Computed values

When PtAgCu₄ (Pm, #6) is calculated with EAM (force field) (remark: without LO-TO splitting), the maximum zone-center phonon frequency (no LO-TO splitting) is 254 cm^-1.
We ran PBEsol on magnesium telluride (P6₃mc, #186) (+2% [112̄0] uniaxial strain) (remark: without LO-TO splitting) and found that its maximum zone-center phonon frequency (no LO-TO splitting) is 274 cm^-1.
Experiment gives NbS2 (3-layer polytype, R3m) a highest zone-centre phonon of 450 cm⁻¹ (Raman spectroscopy). We ran r2SCAN+rVV10 on niobium disulfide (P3̄m1, #164) (remark: without LO-TO splitting) and found that its maximum zone-center phonon frequency (no LO-TO splitting) is 401 cm^-1.
When LiBiO3 (R-3c) is calculated with SevenNet-0 (machine-learned potential) (remark: without LO-TO splitting), the maximum zone-center phonon frequency (no LO-TO splitting) is 573 cm^-1.
We ran LDA on In2GaPAs2 (Cm) (remark: without LO-TO splitting) and found that its maximum zone-center phonon frequency (no LO-TO splitting) is 350 cm^-1.
We ran PET-MAD-S 1.6 (machine-learned potential) on B₅NP₂As₂ (R3m, #160) (remark: without LO-TO splitting) and found that its maximum zone-center phonon frequency (no LO-TO splitting) is 999 cm^-1.
When TiMo₂ (I4/mmm, #139) is calculated with PET-OMat-S (machine-learned potential) (remark: without LO-TO splitting), the maximum zone-center phonon frequency (no LO-TO splitting) is 252 cm^-1.
We ran SevenNet-0 (machine-learned potential) on MgTa2O6 (P-421m) (remark: without LO-TO splitting) and found that its maximum zone-center phonon frequency (no LO-TO splitting) is 863 cm^-1.
We ran MACE-MPA-0+D3(BJ) (machine-learned potential) on Ga₄P₂AsSb (P4̄2m, #111) (remark: without LO-TO splitting) and found that its maximum zone-center phonon frequency (no LO-TO splitting) is 342 cm^-1.
Measurements on unstrained PbTiO3 (tetragonal perovskite, P4mm) find a highest zone-centre phonon of 626.8 cm⁻¹ (ceramic, 300 K, unpolarised Raman). We ran vdW-DF-C09 on lead titanate (P4mm, #99) (+3.6% (001) biaxial strain, out-of-plane dimension fixed) (remark: without LO-TO splitting) and found that its maximum zone-center phonon frequency (no LO-TO splitting) is 585 cm^-1.
When Mg3Pb3S4Se2 (Cm) is calculated with SevenNet-l3i5 (machine-learned potential) (remark: without LO-TO splitting), the maximum zone-center phonon frequency (no LO-TO splitting) is 246 cm^-1.
In experiments on AgF (Fm-3m), the zone-centre TO phonon is 170 cm⁻¹ (NaCl structure). When rock-salt AgF (Fm-3m) is calculated with PBEsol (remark: without LO-TO splitting), the maximum zone-center phonon frequency (no LO-TO splitting) is 191 cm^-1.
When Mo2S2SeTe (P3m1) (+2% uniaxial strain along [0001]) is calculated with PBE+D3(BJ) (remark: without LO-TO splitting), the maximum zone-center phonon frequency (no LO-TO splitting) is 444 cm^-1.
Experimentally, unstrained SrTiO3 (cubic perovskite, Pm-3m) has a highest zone-centre phonon of 544 cm⁻¹ (single crystal, 300 K, infrared ellipsometry). When cubic SrTiO3 (Pm-3m) (+1% uniaxial strain along [110]) is calculated with PET-MAD-S 1.6 (machine-learned potential) (remark: without LO-TO splitting), the maximum zone-center phonon frequency (no LO-TO splitting) is 521 cm^-1.
When ordered GaP₀.₇₅Sb₀.₂₅ (Amm2, #38) is calculated with LDA (remark: without LO-TO splitting), the maximum zone-center phonon frequency (no LO-TO splitting) is 364 cm^-1.
When zinc metasilicate (Imm2, #44) (initial space group Imm2) is calculated with MACE-MPA-0 (machine-learned potential) (remark: without LO-TO splitting), the maximum zone-center phonon frequency (no LO-TO splitting) is 836 cm^-1.
When YSc₂InN₄ (Pmmm, #47) is calculated with MACE-MPA-0 (machine-learned potential) (remark: without LO-TO splitting), the maximum zone-center phonon frequency (no LO-TO splitting) is 588 cm^-1.
Measurements on AlN (F-43m) find a highest zone-centre phonon of 646 cm⁻¹ (film, infrared spectroscopic ellipsometry). We ran PBEsol on aluminum nitride ((101̄0)-plane biaxial strain: -2.4%) (remark: without LO-TO splitting) and found that its maximum zone-center phonon frequency (no LO-TO splitting) is 740 cm^-1.
We ran EAM (force field) on PdPt (P4/mmm) (on the lattice of PdNi) (remark: without LO-TO splitting) and found that its maximum zone-center phonon frequency (no LO-TO splitting) is 243 cm^-1.
We ran PET-OMat-S (machine-learned potential) on La2ScNb (Pmm2) (remark: without LO-TO splitting) and found that its maximum zone-center phonon frequency (no LO-TO splitting) is 157 cm^-1.
In the lab, Si0.5Ge0.5 (diamond-type random alloy, Fd-3m) shows a highest zone-centre phonon of 490 cm⁻¹ (film, 300 K, Raman scattering). When ordered Si₀.₅Ge₀.₅ (Pmma, #51) (+1.2% [001] uniaxial strain) is calculated with PET-MAD-S 1.6 (machine-learned potential) (remark: without LO-TO splitting), the maximum zone-center phonon frequency (no LO-TO splitting) is 477 cm^-1.
In experiments on unstrained Mg (hcp, P63/mmc), the highest zone-centre phonon is 7.23 THz (290 K, Γ3+ mode, from force-constant fit to measured phonon data). When hcp magnesium ((0001)-plane biaxial strain: +1%) is calculated with PBEsol (remark: without LO-TO splitting), the maximum zone-center phonon frequency (no LO-TO splitting) is 260 cm^-1.
When YSc₂N₃ (C2/m, #12) is calculated with PET-OMat-S (machine-learned potential) (remark: without LO-TO splitting), the maximum zone-center phonon frequency (no LO-TO splitting) is 619 cm^-1.
We ran PBE on rubidium hexafluorotitanate (P3̄m1, #164) (remark: without LO-TO splitting) and found that its maximum zone-center phonon frequency (no LO-TO splitting) is 565 cm^-1.
Experiment gives Sn (diamond cubic (alpha-Sn), Fd-3m) a highest zone-centre phonon of 198 cm⁻¹ (film, 300 K, Raman spectroscopy). When alpha-tin is calculated with PET-OMat-S (machine-learned potential) (remark: without LO-TO splitting), the maximum zone-center phonon frequency (no LO-TO splitting) is 178 cm^-1.
We ran PBE+D3(BJ) on indium telluride chloride (P6₃mc, #186) (remark: without LO-TO splitting) and found that its maximum zone-center phonon frequency (no LO-TO splitting) is 209 cm^-1.
We ran PBE on B2 AlRu (Pm3̄m, #221) (remark: without LO-TO splitting) and found that its maximum zone-center phonon frequency (no LO-TO splitting) is 308 cm^-1.
When FeCo₂ (I4/mmm, #139) is calculated with CHGNet 0.3.0 (machine-learned potential) (remark: doubtful: it relaxed to a cell whose proportions differ from the given one's by over 8%; without LO-TO splitting), the maximum zone-center phonon frequency (no LO-TO splitting) is 152 cm^-1.
We ran PET-OMAD-S (machine-learned potential) on Ag₂CoAl (P4/mmm, #123) (external pressure of 2 GPa) (remark: without LO-TO splitting) and found that its maximum zone-center phonon frequency (no LO-TO splitting) is 287 cm^-1.
We ran PBE+D3 on Ag2ClBr (P4/nmm) (remark: without LO-TO splitting) and found that its maximum zone-center phonon frequency (no LO-TO splitting) is 189 cm^-1.
We ran PBEsol on RbKCuBr4 (I-4m2) (remark: without LO-TO splitting) and found that its maximum zone-center phonon frequency (no LO-TO splitting) is 228 cm^-1.
We ran PBE+D3(BJ) on TiPtS2Se2 (P2/m) (remark: without LO-TO splitting) and found that its maximum zone-center phonon frequency (no LO-TO splitting) is 319 cm^-1.